Crystal & Symmetry & Case & experiment & Theory & Magnetization M [μ_B/atom] \\
\hline
Sc₃FeC₄ (scandium iron carbide) & Immm & - & - & PBEsol & 0.07 \\
MnFe₂Pt₃ intermetallic & P2/m & - & - & LDA & 1.71 \\
YBiCr₂O₆ (yttrium bismuth chromium oxide) & R3 & +3.6% biaxial strain in (0001), no Poisson relaxation & - & BLYP & 0.60 \\
CoFePt₂Ni₄ intermetallic & Pmmm & - & - & TPSS & 1.06 \\
Sr₃MnTaO₇ (strontium manganese tantalum oxide) & Aea2 & - & - & r2SCAN & 0.33 \\
MnCoB₂ (manganese cobalt boride) & P2₁/m & - & Co0.5Mn0.5B (alloy, Pnma): saturation moment per atom 0.4245 μB (VSM) & PBEsol & 0.46 \\
Ba₃B₂V₃O₁₂ & P-62m & - & - & r2SCAN & 0.15 \\
CaHfCo₅Ni₅ intermetallic & Cmm2 & - & - & LDA & 0.61 \\